Calculated properties

1. C15 yttrium dialuminide: LDA (remark: doubtful: it includes the strain energy of another functional's geometry) formation energy -0.56 eV/atom; vs experiment: formation enthalpy -160.4 kJ/mol (Calvet calorimetry)
2. zinc silicon nitride (ZnSiN2) (space group R3m): r²SCAN formation energy -0.64 eV/atom
3. RbH8InN4 (space group P4/n): GGA-PBE (remark: doubtful: it includes the strain energy of another functional's geometry) formation energy -0.40 eV/atom
4. Sn3SiS4Se4 (space group P-3m1): LDA (remark: doubtful: it includes the strain energy of another functional's geometry) formation energy -0.38 eV/atom
5. bismuth vanadate (BiVO4) (space group Cmmm): GGA-PBE formation energy -1.65 eV/atom
6. Ti2HfCN2 (space group I4mm): LDA (remark: doubtful: it includes the strain energy of another functional's geometry) formation energy -1.77 eV/atom
7. Pb2HfSnO6 (space group Pmm2): r²SCAN formation energy -2.16 eV/atom
8. NbZrO4 (space group P-4m2): GGA-PBEsol (remark: doubtful: it includes the strain energy of another functional's geometry) formation energy -2.94 eV/atom
9. In3Cu5O4 (space group Cm): revPBE (remark: doubtful: it includes the strain energy of another functional's geometry) formation energy -0.32 eV/atom
10. Hg3Mg3As2P (space group P-6): PET-OMat-S (machine-learned potential) formation energy -0.14 eV/atom
11. ordered MgS0.6Se0.4 (space group R3m): GGA-PBEsol formation energy -1.33 eV/atom
12. Sc2Ge2O5 (space group P-3m1): r2SCAN+rVV10 formation energy -2.28 eV/atom